{"formula": "Ag2In2GeSe6", "sg": "Cc", "xc": "HSEsol", "cell volume per atom [A^3/atom]": 26, "measured": "volume 25.76 Å³/atom (diffraction)"}
{"formula": "kotoite-type nickel orthoborate", "xc": "BLYP", "cell volume per atom [A^3/atom]": 10, "measured": "volume 9.07 Å³/atom (diffraction)"}
{"formula": "LaTi2Al20", "sg": "Fd-3m", "xc": "PBE0", "cell volume per atom [A^3/atom]": 17, "measured": "volume 17.52 Å³/atom (298 K, diffraction)"}
{"formula": "orthorhombic BiPS4 (bismuth thiophosphate)", "sg": "Ibca, orthorhombic", "xc": "HSE06 hybrid DFT", "cell volume per atom [A^3/atom]": 25, "measured": "volume 24.13 Å³/atom (diffraction)"}
{"formula": "Mn5Si3-type Zr5Si3", "sg": "P63/mcm", "xc": "r2SCAN meta-GGA", "cell volume per atom [A^3/atom]": 19, "measured": "volume 18.71 Å³/atom (diffraction)"}
{"formula": "orthorhombic In4Se3 (tetraindium triselenide)", "sg": "Pnnm, orthorhombic", "xc": "r2SCAN meta-GGA", "cell volume per atom [A^3/atom]": 29}
{"formula": "cubic scandia", "xc": "AM05", "cell volume per atom [A^3/atom]": 12, "measured": "volume 11.80 Å³/atom (diffraction)"}
{"formula": "monoclinic Cu3Ba2NaS5", "sg": "C2/m, monoclinic", "xc": "PBE+D3", "cell volume per atom [A^3/atom]": 21, "measured": "volume 21.35 Å³/atom (293 K, diffraction)"}